formula; space group; case; theory; remark; result; experimental value
C1 Ge2 Si3; Cm; -; GFN1-xTB (tight binding); -; volume 18.5 Å³/atom; -
Al1 B1 P2; -; two-dimensional crystal; PBE+D3(BJ); -; electron affinity 3.64 eV; -
F5 Fe1 In1; Cmcm; -; r2SCAN meta-GGA; -; net moment 0.00 μB/atom; -
ZrS2; P-3m1; -2.25% biaxial strain in the (0001) plane, other dimensions held; r2SCAN meta-GGA; doubtful: it includes the strain energy of another functional's geometry; energy relative to the unstrained cell 35.18 meV/atom; -
Nb2O5; Pmmn; -; MACE-MPA-0 (machine-learned potential); -; energy of formation -2.74 eV/atom; Nb2O5 (phase not stated): formation enthalpy = -462.96 kcal/mol, or -2.868 eV/atom (298 K)
Ge1 In2 O7 Si1; Cm; -; DFT (PBEsol); -; volume 12.5 Å³/atom; -
Al1 Au2 Sn1; P6̄m2; [0001] axis strained uniaxially by -0.75%; revPBE; without LO-TO splitting; top optical phonon 186 cm-1; -
B1 Ge2 Nb1; R3m; at 5 GPa; DFT (PBEsol); -; "lattice constant a 3.152 Å; lattice constant c 20.21 Å; density 7.131 g/cm³; mean distance to the nearest neighbour 2.348 Å; shortest distance from B to its first shell of neighbours 2.200 Å; longest distance from B to its first shell of neighbours 2.262 Å"; -
P2 W1; Cmc2₁; [100] axis strained uniaxially by +1.2%; DFT-LDA; -; volume 14.4 Å³/atom; unstrained P2 W1 (Cmc21): volume = 14.64 Å³/atom (diffraction)
Ge2 N2 O1; Imm2; [010] axis strained uniaxially by -1.5%; PBEsol+D3(BJ); -; mean electron mass 0.32 m_e; -
Ca1 Cu1 Se2; P4/mmm; -; MACE-MPA-0 (machine-learned potential); -; volume 23.4 Å³/atom; -
N1 V1; P6₃/mmc; (0001) biaxial strain, ε = +0.5%; DFT-LDA; -; "density of states within about 0.2 eV of the Fermi level 0.409 states/eV per atom; mean Fermi velocity 2.858 10⁵ m/s"; -
In1 S1; -; two-dimensional crystal; PBEsol+D3(BJ); -; ionization energy 6.25 eV; -
As1 Ga2 N1; R3m; +1.5% shear, axes [112̄0] and [0001]; DFT (PBEsol); -; "density of states within about 0.2 eV of the Fermi level 0.142 states/eV per atom; energy relative to the unstrained cell 0.474 meV/atom; shear stress 0.594 GPa"; -
Ge2SbGaTe5; P3m1; -; r2SCAN+rVV10; -; volume 28.2 Å³/atom; -
S5 Se1 Sn3; P3m1; -; HSE06 hybrid DFT; -; computed band gap 1.48 eV; -
Ba1 C1 Pd2 Se1; P4mm; -; DFT (PBEsol); -; energy of formation -0.19 eV/atom; -
Mn2HgTe3; I-4m2; -; DFT (PBEsol); not the ground state; largest spin moment on one atom 4.225 μB; -
Ag1 Fe2 Li1 O6; R32; -; DFT (PBEsol); -; volume 9.3 Å³/atom; -
2H-SiC; -; -; DFT (PBEsol); -; mean electron mass 0.35 m_e; SiC (phase not stated): electron mass = 0.6 m_e (mean value)
wurtzite AlN; P6₃mc; -; r2SCAN meta-GGA; without LO-TO splitting; top optical phonon 740 cm-1; AlN (F-43m): highest zone-centre phonon = 646 cm⁻¹ (film, infrared spectroscopic ellipsometry)
Ba1 O1 Se1 Zn1; Pm; -; HSE06 hybrid DFT; -; computed smallest direct gap 1.936 eV; -
Ir1 Ni2 Si6; Immm; -; LAK; -; density of states within about 0.2 eV of the Fermi level 0.143 states/eV per atom; -
Nb1 Si1; Cmmm; -; DFT-LDA; without LO-TO splitting; top optical phonon 410 cm-1; -
α-LiAlO₂; R3̄m; +1% strain along the [0001] axis, no transverse cell relaxation; DFT (PBEsol); -; "mean distance to the nearest neighbour 1.966 Å; shortest distance from O to its first shell of neighbours 1.917 Å; longest distance from O to its first shell of neighbours 2.115 Å"; -
Al1 Ga1 In1 P3; P3m1; -; HSE06 hybrid DFT; -; computed smallest direct gap 2.035 eV; -
Ga4 In1 P1 Sb4; R3m; (101̄0) biaxial strain, ε = +3%; PET-OMat-S (machine-learned potential); -; volume 30.6 Å³/atom; -
C4 Hf1 Ta3; C2/m; (100) biaxial strain, ε = -2%; r2SCAN meta-GGA; -; "lattice constant a 10.69 Å; lattice constant b 3.121 Å; lattice constant c 5.402 Å; density 14.38 g/cm³; mean distance to the nearest neighbour 2.220 Å; shortest distance from Ta to its first shell of neighbours 2.211 Å"; -
Ga2AlN3; P63mc; -; DFT (PBE); without LO-TO splitting; top optical phonon 785 cm-1; -
Nb1 O5 Ta1; Pm; -; DFT (PBE); doubtful; mean electron mass 0.72 m_e; -
AlB2-type VB₂; P6/mmm; -; DFT (PBEsol); without LO-TO splitting; top optical phonon 945 cm-1; -
Ge4 S1 Se3; P4/mmm; -; PET-MAD-S 1.6 (machine-learned potential); -; energy of formation -0.14 eV/atom; -